Calculated properties

crystal; space group; case; method; remark; result; expt.
ZnSiN2; #156; biaxially strained by +3% in the (11-20) plane; PBE; -; V/N 11.3 Å³/atom; -
Ag3CuI4; P-43m; +1.6% biaxial strain in the (110) plane; PBE; -; "density 5.367 g/cc; avg. NN distance r_NN 2.743 Å; minimum first-shell coordination distance d_min of Ag 2.877 Å; d_max from Ag to its first coordination shell 2.884 Å; out-of-plane strain normal to (110) -1.701 %"; -
K2RbBiI6; Fm-3m; -; PBEsol0; -; computed bandgap energy 4.19 eV; -
ordered Al0.75In0.25N; #221; at 3 GPa; LDA; -; electron effective mass m* 0.36 m_0; -
WV2TaO8; #35; -; r²SCAN; not the ground state; "electronic DOS in a window of about ±0.4 eV centered on the Fermi energy 0.257 states/eV per atom; spin polarisation near the Fermi level 86.26 %; highest spin moment of any atom 1.698 Bohr magnetons"; -
VTaS5; #10; -; PBEsol; -; lowest Γ-point phonon frequency excluding acoustic modes (imaginary reported as negative) -106.1 cm⁻¹; -
LiCu7O4; P2/m; -; MACE-MPA-0+D3(BJ) (machine-learned potential); -; formation energy per atom -0.59 eV/atom; -
α-PbO; #129; -; SevenNet-l3i5 (machine-learned potential); doubtful: it includes the strain energy of another functional's geometry; relative energy vs. the Pbcm polymorph -15.19 meV per atom; -
InBr3; -; sheet; r²SCAN; -; formation energy per atom -1.15 eV/atom; -
ZnSiO3; #155; -; rigid-ion Morse (force field); -; bulk modulus B_0 220 GPa; ZnSiO3 (high-pressure P21/c clinopyroxene): bulk modulus = 68 GPa (K0 of high-pressure phase)
ordered In0.5Ga0.5S0.25Se0.75; #156; biaxially strained by -2% in the (0001) plane; r2SCAN+D3(BJ); -; V/N 25.5 Å³/atom; -
AlPbAuAs2; #47; -; LDA; -; "density 7.264 g/cc; avg. NN distance r_NN 2.668 Å; lattice constant a 3.691 Å; b 4.979 Å; lattice parameter c 7.226 Å; average nearest-neighbor distance at the 4-coordinate Au site 2.628 Å"; -
norsethite MgBaC2O6; #166; -; PBEsol; -; "lowest Γ-point phonon frequency excluding acoustic modes (imaginary reported as negative) -81.05 cm⁻¹; average high-frequency dielectric constant 2.862; direction-averaged n(0) 1.692; birefringence Δn (n_e − n_o) -0.202"; refractive index = 1.519 (at 589 nm, along c, 298 K, immersion)
CuRb4AsBr3; #187; -; PET-OMat-S (machine-learned potential); -; "modulus of rigidity (Hill average) 3.48 GPa; E_VRH 9.52 GPa; c11 13.23 GPa; c12 9.77 GPa; c13 3.57 GPa; c33 61.91 GPa"; -
WCrO6; P4/nmm; -; PBEsol; -; "density 5.011 g/cc; avg. NN distance r_NN 1.708 Å; lattice constant a 5.059 Å; lattice parameter c 8.591 Å; average nearest-neighbor distance at the 5-coordinate Cr site 1.736 Å"; -
Ga2Al2N3As; P3m1; -2% uniaxial strain along [11-20]; r2SCAN+rVV10; -; electronic DOS in a window of about ±0.2 eV centered on the Fermi energy 0.152 states/eV per atom; -